Calculated properties

Task: estimate the r2SCAN result for Ni12Fe5La2 [R32].
Answer: formation energy per atom -0.14 eV/atom

Task: estimate the r2SCAN+rVV10 result for IrNaCs2F6 [P-3m1].
Answer: formation energy per atom -2.53 eV/atom

Q: What does r2SCAN+rVV10 give for TiNaCs2Br6 [Fm-3m]?
A: The magnetic moment per atom is 0.00 Bohr magnetons per atom.

Task: estimate the vdW-DF-cx result for PbSbO2I [Cmmm].
Answer: magnetic moment per atom 0.00 Bohr magnetons per atom

Task: estimate the r2SCAN result for DyOCl [P4/nmm].
Answer: formation energy per atom -3.46 eV/atom
In the lab, it shows a formation enthalpy of -986.2 kJ/mol, or -3.407 eV/atom (powder, average of published experimental values).

Task: estimate the r2SCAN+rVV10 result for TaCu2RbTe4 [Ama2].
Answer: volume per atom 30.9 Å3/atom

Q: What does PBE give for PdLiAs [P6_3/mmc]?
A: The volume per atom is 15.5 Å3/atom.

Q: What does HSE06 give for PtCu2Cl6 [Pnnm]?
A: The calculated energy band gap is 1.82 eV.

Task: estimate the r2SCAN result for SnMn4K2Te3 [Amm2].
Answer: magnetic moment per atom 0.00 Bohr magnetons per atom

Task: estimate the r2SCAN+rVV10 result for SrPdTeO6 [P312].
Answer: ρ_calc 5.54 g cm⁻³, E_hull (compound itself excluded from the hull) -59 meV atom⁻¹ and E_coh per atom 4.46 eV/atom

Task: estimate the HSE06+D3 result for LuOF [R-3m].
Answer: calculated energy band gap 7.01 eV

Q: What does TASK give for HgAgAsSe3 [Cc]?
A: The calculated smallest vertical gap minus fundamental gap at the TASK level is 0.11 eV.

Task: estimate the r2SCAN result for LiRbS [P2_13].
Answer: ρ_calc 2.75 g cm⁻³ and E_coh per atom 3.10 eV/atom

Task: estimate the PBE result for CrSrHO2 [C222_1].
Answer: formation energy per atom -1.81 eV/atom

Task: estimate the r2SCAN result for InCo2Ta2 [P4/mbm].
Answer: formation energy per atom -0.10 eV/atom

Task: estimate the the RPA on formation and cohesion (on PBEsol's orbitals) result for PtSc2Li [Fm-3m].
Answer: formation energy from exact exchange plus RPA correlation (EXX+RPA) -0.75 eV/atom

Q: What does HSE06 give for Ga3ZnLu3Si2O14 [P321]?
A: The formation energy per atom is -2.68 eV/atom.

Task: estimate the HSE06 result for KGaGe2S6 [P1].
Answer: calculated E_g^dir 3.82 eV

Q: What does r2SCAN+rVV10 give for SiP2 [P-3m1]?
A: The volume per atom is 15.0 Å3/atom.
As measured, SiP2 (Pa-3) has a volume of 15.36 Å³/atom (diffraction).

Q: What does HSE06 give for AuBiTe2 [P3m1]?
A: The calculated energy band gap is 0.42 eV.

Q: What does r2SCAN give for NbRhBa2O6 [Cmcm]?
A: The E_hull (compound itself excluded from the hull) is 50 meV atom⁻¹.

Q: What does r2SCAN give for Ru3PaB2 [P6/mmm]?
A: The formation energy per atom is -0.59 eV/atom.

Task: estimate the r2SCAN result for BeSiO3 [R-3m].
Answer: magnetic moment per atom 0.00 Bohr magnetons per atom

Task: estimate the r2SCAN+U result for V2O3 [C2/m].
Answer: volume per atom 11.9 Å3/atom
Experiment gives V2O3 (R-3c) a volume of 9.88 Å³/atom (diffraction).